- ScVO4 (space group P2/c), -2.4% axial strain in the [010] direction: MN15-L theoretical band gap 2.7 eV; vs expt.: unstrained ScVO4 (I41/amd): optical gap 3.49 eV (77 K, lowest band of the luminescence excitation spectrum)
- Sc4ZrO4 (space group I4/m), in the Sc4ZrN4 lattice: LAK theoretical band gap 0.0 eV